GGA-PBE run on Pt3Sn2Zn3 (Pm), uniaxial strain ∥ [010]: +0.8% finished: density of states within about 0.2 eV of the Fermi level = 0.418 states/eV per atom, energy relative to the unstrained cell = 0.165 meV/atom, uniaxial stress, positive in tension = 0.339 GPa
GGA-PBEsol run on CoPtTi2Zr2 (C2/m), ε_biax = +2% in the (100) plane, all other strains zero finished: density of states within about 0.2 eV of the Fermi level = 0.963 states/eV per atom, energy relative to the unstrained cell = 13.22 meV/atom, mean in-plane stress, positive in tension = 6.444 GPa
LDA (VWN) run on AuCu3-type LaPd3, (001) in-plane biaxial strain of -3% (remark: doubtful) finished: density of states within about 0.2 eV of the Fermi level = 0.250 states/eV per atom
GGA-PBEsol run on MgYLuGe2 (Cmmm) finished: density of states within about 0.2 eV of the Fermi level = 0.275 states/eV per atom
GGA-PBEsol run on Ta3NbP4 (Pmmm) finished: density of states within about 0.2 eV of the Fermi level = 0.620 states/eV per atom
GGA-PBEsol run on IrAg (Cmmm), on the lattice of IrCu finished: density of states within about 0.2 eV of the Fermi level = 0.935 states/eV per atom, mean Fermi velocity = 4.616 10⁵ m/s
optB88-vdW run on HfMoP2 (P-3m1), uniaxial strain ∥ [11-20]: +1.2% finished: density of states within about 0.2 eV of the Fermi level = 0.455 states/eV per atom, energy relative to the unstrained cell = 1.363 meV/atom, uniaxial stress, positive in tension = 2.040 GPa
GGA-PBE run on Li2NbOsO6 (R3), -2.4% biaxial strain in the (0001) plane, other dimensions held (remark: doubtful) finished: density of states within about 0.2 eV of the Fermi level = 0.357 states/eV per atom
rev-vdW-DF2 run on AsBiGePb (R3m) finished: density of states within about 0.2 eV of the Fermi level = 0.366 states/eV per atom, mean Fermi velocity = 9.507 10⁵ m/s
DFT-LDA run on HITi (P6_3/mmc) finished: density of states within about 0.2 eV of the Fermi level = 1.183 states/eV per atom, largest spin moment on one atom = 0.000 μB
DFT-LDA run on Al2CoCu (P4/mmm) finished: density of states within about 0.2 eV of the Fermi level = 0.501 states/eV per atom, mean Fermi velocity = 4.440 10⁵ m/s, largest spin moment on one atom = 0.000 μB
DFT-LDA run on Co2HfPdSi4 (Pm), pressure: 8 GPa finished: density of states within about 0.2 eV of the Fermi level = 0.382 states/eV per atom
optB88-vdW run on Si4TaTi (F222) finished: density of states within about 0.2 eV of the Fermi level = 0.258 states/eV per atom
GGA-PBEsol run on manganese mononitride (P6_3mc) finished: density of states within about 0.2 eV of the Fermi level = 0.789 states/eV per atom, mean Fermi velocity = 2.752 10⁵ m/s, spin polarisation near the Fermi level = -39.16 %, largest spin moment on one atom = 1.276 μB [measured: MnN (theta-MnN, tetragonally distorted NaCl type, I4/mmm): ordered moment 3.3 μB (for Mn, 300 K, neutron powder diffraction)]
WC run on BiGaN2 (P4/mmm) finished: density of states within about 0.2 eV of the Fermi level = 0.269 states/eV per atom, mean Fermi velocity = 7.627 10⁵ m/s
DFT-LDA run on CCrNZr (R3m), ε_biax = -1.5% in the (0001) plane, all other strains zero (remark: not the ground state) finished: density of states within about 0.2 eV of the Fermi level = 0.693 states/eV per atom, mean Fermi velocity = 2.595 10⁵ m/s, spin polarisation near the Fermi level = 50.73 %, largest spin moment on one atom = 1.776 μB